{"formula": "WNb", "sg": "Cmmm", "xc": "LDA", "N(E) within ~0.2 eV of EF [states/eV per atom]": 0.626, "Fermi-surface average of vF [10⁵ m/s]": 7.523}
{"formula": "ZrGeO4", "sg": "I41/a", "case": "(001) surface, 7.9 Å film", "xc": "PET-OMat-S (machine-learned potential)", "specific surface energy [J m-2]": 0.84}
{"formula": "open-framework Si (Si24)", "sg": "Cmcm", "xc": "GGA-PBEsol", "lattice parameter along the a axis [angstrom]": 3.825, "b [angstrom]": 10.70, "c lattice constant [angstrom]": 12.65, "crystallographic density Dx [g/cm3]": 2.163, "avg. NN distance rNN [angstrom]": 2.339, "minimum pair distance r_min (H atoms omitted) [angstrom]": 2.335, "expt.": "a = 3.818, b = 10.692, c = 12.637 Å (powder X-ray diffraction, on the paper's own axes), density = 2.163 g/cm³ (Si24)"}
{"formula": "rutile HfO2 (001)", "sg": "P4_2/mnm", "case": "8.0-Å-thick slab", "xc": "revTPSS", "ionisation energy [eV]": 5.17}
{"formula": "Sr2RuHfO6", "sg": "I4/m", "case": "F substituting for O (4-fold site), 16.7% F", "xc": "r²SCAN", "remark": "doubtful: the average over energy may be far from the value at the Fermi level itself, and can even change the other way", "N(E) within ~0.4 eV of EF [states/eV per atom]": 0.127, "spin polarisation in the vicinity of the Fermi level [%]": -86.28}
{"formula": "Ni3Te2 (010)", "sg": "P2_1/m", "case": "3.7-Å-thick slab", "xc": "GGA-PBE", "remark": "doubtful: it includes the strain energy of another functional's geometry", "specific surface energy [J m-2]": 0.79}
{"formula": "Mg4Zn3O7", "sg": "Cm", "case": "neutral Zn-site vacancy (site 3 of 3), 28 atoms per supercell, pure elements as reference", "xc": "SevenNet-l3i5 (machine-learned potential)", "formation energy E_f [eV]": 4.17}
{"formula": "HgPb2Sn", "sg": "Cm", "case": "(010) surface, 5.1 Å film", "xc": "GGA-PBE", "workfunction [eV]": 4.03}
{"formula": "MnP-type NiGe", "xc": "GGA-PBEsol", "lattice parameter along the a axis [angstrom]": 5.317, "b [angstrom]": 3.439, "c lattice constant [angstrom]": 5.735, "crystallographic density Dx [g/cm3]": 8.319, "avg. NN distance rNN [angstrom]": 2.322, "closest atom–atom distance [angstrom]": 2.322, "expt.": "a = 5.381, b = 3.428, c = 5.811 Å (diffraction, on the paper's own axes)"}
{"formula": "GaAlO3 (10-11)", "sg": "R-3", "case": "4.0-Å-thick slab", "xc": "optB88-vdW", "E_vac − E_CBM [eV]": 3.85}
{"formula": "Ga4AlAs5", "sg": "Imm2", "case": "neutral As vacancy (next to 1 Al and 3 Ga), 30-atom cell, from the pure elements", "xc": "vdW-DF-cx", "remark": "doubtful: it includes the strain energy of another functional's geometry", "formation energy E_f [eV]": 3.11}
{"formula": "Ba3Zr2SnO9", "sg": "Cmmm", "xc": "PBE+U", "volume [Å3/atom]": 15.1}
{"formula": "CdTeMoO6", "sg": "P-42_1m", "case": "atomically thin sheet, 1L", "xc": "r2SCAN+D3(BJ)", "cleaving energy [J m-2]": 0.56}
{"formula": "LaPd2Ge2 (100)", "sg": "I4/mmm", "case": "8.7-Å-thick slab", "xc": "GGA-PBEsol", "workfunction [eV]": 4.02}
{"formula": "InSe", "sg": "R3m", "case": "atomically thin sheet, 1L", "xc": "LDA", "ionisation energy [eV]": 6.23}
{"formula": "PtCrSb2 (10-10)", "sg": "P-3m1", "case": "10.7-Å-thick slab", "xc": "GGA-PBE", "remark": "doubtful: it includes the strain energy of another functional's geometry", "specific surface energy [J m-2]": 0.64}
{"formula": "MgTa2O6", "sg": "P42/mnm", "case": "(001) surface, 13.8 Å film", "xc": "PBE0@PBE", "calculated bandgap [eV]": 5.40, "expt.": "MgTa2O6 (P42/mnm): optical gap = 4.28 eV (at an unstated temperature, from the absorption edge in transmission, on a single crystal)"}
{"formula": "GaAlN2", "sg": "P3m1", "case": "neutral Ga-site vacancy, 36 atoms per supercell, pure elements as reference", "xc": "PBE+D3(BJ)", "remark": "doubtful: it includes the strain energy of another functional's geometry", "formation energy E_f [eV]": 7.63}
{"formula": "CdSnI3Br", "sg": "Cm", "case": "atomically thin sheet, 1L", "xc": "PBE0@PBE", "calculated bandgap [eV]": 3.27}
{"formula": "A15 Mo3Ga", "case": "Al-on-Ga substitution, site fraction 1/8", "xc": "r²SCAN", "energy of substitution [eV]": -0.31}
{"formula": "KI", "sg": "Pm-3m", "case": "(110) surface, 9.2 Å film", "xc": "GGA-PBE", "ionisation energy [eV]": 4.98, "expt.": "KI (Fm-3m): ionisation energy = 7 eV (approximate intrinsic photoelectric threshold, photoemission threshold)"}
{"formula": "SnSi5", "sg": "I-4m2", "case": "neutral F interstitial, 30-atom simulation cell, Si-rich chemical potentials", "xc": "RPBE", "remark": "doubtful: it includes the strain energy of another functional's geometry", "formation energy E_f [eV]": -1.18}
{"formula": "SnSb2S2Te2", "case": "sheet, under -0.5% of biaxial strain in its plane", "xc": "GGA-PBE", "remark": "doubtful", "ionisation energy [eV]": 4.36}
{"formula": "MnNiF4", "sg": "Cmmm", "case": "neutral F-site vacancy (next to 1 Mn and 2 Ni), 24-site supercell", "xc": "PBE+U", "net spin magnetization integrated over the cell [μ_B]": 13, "highest spin moment of any atom [μ_B]": 4.733}
{"formula": "ZrTiSi4", "sg": "F222", "xc": "LDA", "N(E) within ~0.4 eV of EF [states/eV per atom]": 0.357}
{"formula": "YLuSc2O6", "sg": "R3", "xc": "GGA-PBEsol", "remark": "doubtful", "hole effective mass (harmonic mean over directions) [m0]": 1.235}
{"formula": "rutile GeO2", "sg": "P42/mnm", "case": "(101) surface, 7.3 Å film", "xc": "GGA-PBEsol", "E_vac − E_CBM [eV]": 5.07}
{"formula": "B2 CoAl", "sg": "Pm-3m", "xc": "PET-OMat-S (machine-learned potential)", "volume [Å3/atom]": 11.6}
{"formula": "Sm-type Li", "case": "neutral vacancy (site 1 of 2), 48 atoms per supercell, pure elements as reference", "xc": "LDA", "remark": "doubtful: it includes the strain energy of another functional's geometry", "formation energy E_f [eV]": 0.70}
{"formula": "GeSiCSn", "sg": "P3m1", "case": "B-on-C substitution, 11.1% B doping", "xc": "PBE+D3(BJ)", "N(E) within ~0.4 eV of EF [states/eV per atom]": 0.093}
{"formula": "Cs2O", "sg": "R-3m", "case": "(11-20) surface, 6.4 Å film", "xc": "HSE", "calculated bandgap [eV]": 1.43, "expt.": "bulk Cs2O (R-3m): band gap = 2.0 eV"}
{"formula": "Ni2Cu3 (001)", "sg": "C2/m", "case": "15.9-Å-thick slab", "xc": "GGA-PBEsol", "total magnetic moment per atom [μB per atom]": 0.08}